{"formula": "pyroxene SrCoGe2O6", "xc": "r2SCAN+U", "largest atom-resolved magnetic moment [Bohr magnetons]": 2.64, "saturation magnetisation μ_0M_s [T]": 0.00, "E(lowest non-FM order) − E(FM) [meV per magnetic atom]": -2}
{"formula": "K2ReI6", "sg": "No. 14", "xc": "PBE", "largest atom-resolved magnetic moment [Bohr magnetons]": 2.02, "saturation magnetisation μ_0M_s [T]": 0.00, "E(lowest non-FM order) − E(FM) [meV per magnetic atom]": -14}
{"formula": "U2VN4", "sg": "No. 139", "xc": "r2SCAN", "largest atom-resolved magnetic moment [Bohr magnetons]": 0.90, "saturation magnetisation μ_0M_s [T]": 0.13, "absolute value of the spin polarization at EF [%]": 52}
{"formula": "MgMnTe2", "sg": "No. 122", "xc": "PBE", "largest atom-resolved magnetic moment [Bohr magnetons]": 4.16, "saturation magnetisation μ_0M_s [T]": 0.00, "E(lowest non-FM order) − E(FM) [meV per magnetic atom]": -101.5}
{"formula": "C15 GdMg2", "xc": "r2SCAN", "largest atom-resolved magnetic moment [Bohr magnetons]": 7.66, "saturation magnetisation μ_0M_s [T]": 0.00, "absolute value of the spin polarization at EF [%]": 0.0, "E(lowest non-FM order) − E(FM) [meV per magnetic atom]": -12}
{"formula": "CsFe2Zn2As3", "sg": "No. 99", "xc": "PBE", "largest atom-resolved magnetic moment [Bohr magnetons]": 1.99, "saturation magnetisation μ_0M_s [T]": 0.00, "absolute value of the spin polarization at EF [%]": 0.0, "E(lowest non-FM order) − E(FM) [meV per magnetic atom]": -91}
{"formula": "ScTc", "sg": "No. 221", "xc": "r2SCAN", "remark": "the magnetic order is undecided", "largest atom-resolved magnetic moment [Bohr magnetons]": 0.90, "saturation magnetisation μ_0M_s [T]": 0.34, "absolute value of the spin polarization at EF [%]": 41, "E(lowest non-FM order) − E(FM) [meV per magnetic atom]": 2.4}
{"formula": "MnAgAu", "sg": "No. 62", "xc": "r2SCAN", "largest atom-resolved magnetic moment [Bohr magnetons]": 4.14, "saturation magnetisation μ_0M_s [T]": 0.98, "absolute value of the spin polarization at EF [%]": 19, "E(lowest non-FM order) − E(FM) [meV per magnetic atom]": 29}
{"formula": "Lu2FeGa6", "sg": "No. 225", "xc": "PBE", "largest atom-resolved magnetic moment [Bohr magnetons]": 1.55, "saturation magnetisation μ_0M_s [T]": 0.00, "absolute value of the spin polarization at EF [%]": 0.0, "E(lowest non-FM order) − E(FM) [meV per magnetic atom]": -6}
{"formula": "SrNiO3", "sg": "Pm-3m", "xc": "r2SCAN+U", "largest atom-resolved magnetic moment [Bohr magnetons]": 1.09, "saturation magnetisation μ_0M_s [T]": 0.00, "absolute value of the spin polarization at EF [%]": 100, "E(lowest non-FM order) − E(FM) [meV per magnetic atom]": 179}
{"formula": "FeThI4Cl2", "sg": "No. 12", "xc": "r2SCAN+U", "largest atom-resolved magnetic moment [Bohr magnetons]": 3.59, "saturation magnetisation μ_0M_s [T]": 0.00, "E(lowest non-FM order) − E(FM) [meV per magnetic atom]": -2}
{"formula": "ZrCoH3", "sg": "No. 63", "xc": "r2SCAN+rVV10", "largest atom-resolved magnetic moment [Bohr magnetons]": 1.16, "saturation magnetisation μ_0M_s [T]": 0.00, "absolute value of the spin polarization at EF [%]": 0.0, "E(lowest non-FM order) − E(FM) [meV per magnetic atom]": -57}
{"formula": "MgCr2O4", "sg": "No. 10", "xc": "r2SCAN+U", "largest atom-resolved magnetic moment [Bohr magnetons]": 2.41, "saturation magnetisation μ_0M_s [T]": 0.00, "E(lowest non-FM order) − E(FM) [meV per magnetic atom]": -55, "experiment": "MgCr2O4 (I41/amd): ordered moment 1.63 μB (for Cr, neutron powder diffraction)"}
{"formula": "MnV4O5", "sg": "No. 166", "xc": "r2SCAN+U", "largest atom-resolved magnetic moment [Bohr magnetons]": 4.18, "saturation magnetisation μ_0M_s [T]": 0.00, "E(lowest non-FM order) − E(FM) [meV per magnetic atom]": -327}
{"formula": "NpPd3Si2", "sg": "No. 74", "xc": "PBE", "largest atom-resolved magnetic moment [Bohr magnetons]": 3.87, "saturation magnetisation μ_0M_s [T]": 0.53, "absolute value of the spin polarization at EF [%]": 52, "E(lowest non-FM order) − E(FM) [meV per magnetic atom]": 5}
{"formula": "Na4NiO4", "sg": "P-421c", "xc": "r2SCAN", "largest atom-resolved magnetic moment [Bohr magnetons]": 2.00, "saturation magnetisation μ_0M_s [T]": 0.41, "absolute value of the spin polarization at EF [%]": 100, "E(lowest non-FM order) − E(FM) [meV per magnetic atom]": 6}
{"formula": "V2O(PO4)", "sg": "Fddd", "xc": "PBE", "largest atom-resolved magnetic moment [Bohr magnetons]": 1.71, "saturation magnetisation μ_0M_s [T]": 0.00, "absolute value of the spin polarization at EF [%]": 0.0, "E(lowest non-FM order) − E(FM) [meV per magnetic atom]": -37, "experiment": "V2O(PO4) (C2/c): ordered moment 1.4 μB (single crystal, for V, 4 K, single-crystal neutron diffraction); VP0.5O2.5 (alloy, C2/c): saturation moment per atom 0.0675 μB (2 K, magnetisation)"}
{"formula": "BaLaNbVO6", "sg": "No. 12", "xc": "r2SCAN", "largest atom-resolved magnetic moment [Bohr magnetons]": 1.85, "saturation magnetisation μ_0M_s [T]": 0.00, "E(lowest non-FM order) − E(FM) [meV per magnetic atom]": -92}
{"formula": "SmMoO3", "sg": "No. 62", "xc": "r2SCAN+U", "remark": "4f moments left out", "largest atom-resolved magnetic moment [Bohr magnetons]": 1.68, "saturation magnetisation μ_0M_s [T]": 0.00, "E(lowest non-FM order) − E(FM) [meV per magnetic atom]": -67}
{"formula": "MnMo2I8", "sg": "No. 12", "xc": "r2SCAN+U+rVV10", "remark": "the magnetic order is undecided", "largest atom-resolved magnetic moment [Bohr magnetons]": 4.49, "saturation magnetisation μ_0M_s [T]": 0.00, "E(lowest non-FM order) − E(FM) [meV per magnetic atom]": -80}
{"formula": "NbI3", "sg": "No. 12", "xc": "r2SCAN+D4", "remark": "the magnetic order is undecided", "largest atom-resolved magnetic moment [Bohr magnetons]": 0.69, "saturation magnetisation μ_0M_s [T]": 0.08, "absolute value of the spin polarization at EF [%]": 100, "E(lowest non-FM order) − E(FM) [meV per magnetic atom]": 1.4}
{"formula": "URhB4", "sg": "No. 55", "xc": "r2SCAN", "remark": "the magnetic order is undecided", "largest atom-resolved magnetic moment [Bohr magnetons]": 1.73, "saturation magnetisation μ_0M_s [T]": 0.00, "absolute value of the spin polarization at EF [%]": 0.0, "E(lowest non-FM order) − E(FM) [meV per magnetic atom]": -3}
{"formula": "KVBr3", "sg": "No. 74", "xc": "r2SCAN+U+rVV10", "largest atom-resolved magnetic moment [Bohr magnetons]": 2.59, "saturation magnetisation μ_0M_s [T]": 0.00, "E(lowest non-FM order) − E(FM) [meV per magnetic atom]": -13}
{"formula": "ThU2Sb2As3", "sg": "No. 129", "xc": "r2SCAN", "remark": "the magnetic order is undecided", "largest atom-resolved magnetic moment [Bohr magnetons]": 2.36, "saturation magnetisation μ_0M_s [T]": 0.04, "absolute value of the spin polarization at EF [%]": 26, "E(lowest non-FM order) − E(FM) [meV per magnetic atom]": -2}